Task: estimate the LDA result for GeSi5N8 in I-4 (-1% biaxial strain in the (110) plane).
Answer: electron band mass 0.62 mₑ

Q: What does r2SCAN give for PNbS4 in I-4 (+2% biaxial strain in the (001) plane) (remark: without LO-TO splitting)?
A: The maximum zone-center phonon frequency (no LO-TO splitting) is 442 cm^-1.

Task: estimate the PET-OMAD-S (machine-learned potential) result for VTiCN in R3m (-1.5% uniaxial strain along [0001]).
Answer: elastic strain energy 2.444 meV atom⁻¹ and σ (uniaxial, tension positive) -5.753 GPa

Q: What does PBEsol give for ZrHfO4 in P4/mmm (at 5 GPa)?
A: The a is 3.552 Å, the c-axis lattice parameter is 5.023 Å, the ρ_calc is 8.746 g/cm^3, the mean nearest-neighbour distance is 2.173 Å, the shortest Zr nearest-neighbour distance is 2.178 Å and the first-shell Zr bond distance (max.) is 2.178 Å.

Task: estimate the GFN1-xTB (tight binding) result for PdNi3Si4 in Pm (-1% biaxial strain in the (100) plane) (remark: doubtful: it relaxed to a cell whose proportions differ from the given one's by over 8%).
Answer: mean atomic volume 14 Å³ per atom

Q: What does r2SCAN give for MgZn3O4 in I-42m (-1.5% biaxial strain in the (100) plane)?
A: The mean atomic volume is 12 Å³ per atom.

Q: What does r2SCAN give for a two-dimensional (2D) nanosheet of SnSb2Te4 (+1.2% biaxial strain in its plane)?
A: The calculated direct band gap is 0.902 eV.

Task: estimate the PBE result for BaMnSb2 in I4/mmm (-1.5% uniaxial strain along [110]).
Answer: net magnetization 0.0 Bohr magnetons per atom

Task: estimate the PBEsol result for HfNiTi2Si4 in P4/mmm.
Answer: ρ_calc 6.563 g/cm^3, mean nearest-neighbour distance 2.692 Å, a 3.808 Å, c-axis lattice parameter 7.770 Å and mean bond length between the Ni site and its 12 nearest neighbours 2.723 Å

Q: What does HSE06@PBE give for Li2CaSiO4 in P3121 (+2.4% uniaxial strain along [0001], other dimensions held)?
A: The calculated direct band gap is 6.770 eV.

Task: estimate the PBE result for SrCaCu2O4 in I4/mmm (-0.5% biaxial strain in the (001) plane).
Answer: calculated band gap Eg 0.0 eV

Task: estimate the LDA result for Ta4Co7Cu in C2/m (+0.5% biaxial strain in the (100) plane).
Answer: electronic density of states near the Fermi level (within about 0.4 eV) 1.350 states/eV per atom

Q: What does optB88-vdW give for NbPt3S6Se2 in P2/m (-3% biaxial strain in the (100) plane)?
A: The mean atomic volume is 20 Å³ per atom.

Task: estimate the PBE result for InGaAl2As2Sb2 in Cc.
Answer: formation energy -0.2 eV/atom

Q: What does WC give for Y2Sc2InN5 in R3m?
A: The calculated band gap Eg is 0.5 eV.

Task: estimate the PET-MAD-S 1.6 (machine-learned potential) result for AgCuS in P4/nmm (+3.6% biaxial strain in the (100) plane, other dimensions held).
Answer: elastic strain energy 22.65 meV atom⁻¹ and average of the two in-plane principal stresses (tension taken as positive) 5.726 GPa

Q: What does revPBE give for LaMg in Pm-3m (on the lattice of LaHg)?
A: The electronic density of states near the Fermi level (within about 0.2 eV) is 0.937 states/eV per atom and the average Fermi velocity is 3.910 10⁵ m/s.

Q: What does PBE give for Mg4AuBi2Sb3 in Pm (-1.2% uniaxial strain along [100])?
A: The mean atomic volume is 31 Å³ per atom.

Q: What does r2SCAN give for TaNbC2 in P-6m2?
A: The mean atomic volume is 13 Å³ per atom.

Task: estimate the PBE result for TiBiFe2O6 in R3 (-0.75% uniaxial strain along [11-20]) (remark: doubtful: the cells may differ in a second way, such as a distortion that only some of them made, so their differences needn't come from the stated change).
Answer: net magnetization 0.0 Bohr magnetons per atom

Q: What does PBEsol give for V2CoNiSi2 in R3m?
A: The electronic density of states near the Fermi level (within about 0.2 eV) is 0.947 states/eV per atom, the spin polarization around the Fermi energy is 53.61 % and the maximum spin magnetic moment on a single atom is 0.481 μB.

Q: What does PBEsol give for SnSi2O6 in C2 (-1.6% biaxial strain in the (001) plane)?
A: The elastic strain energy is 1.822 meV atom⁻¹ and the average of the two in-plane principal stresses (tension taken as positive) is -0.973 GPa.

Task: estimate the PBEsol result for CsCl-type CsI in Pm-3m (-1.2% biaxial strain in the (110) plane).
Answer: calculated direct band gap 3.703 eV
Experiment gives unstrained CsI (Pm-3m) a band gap of 6.2 eV.

Q: What does HSE06@PBE give for ZnPbO2 in P4mm (+2% uniaxial strain along [100], other dimensions held)?
A: The calculated direct band gap is 3.071 eV.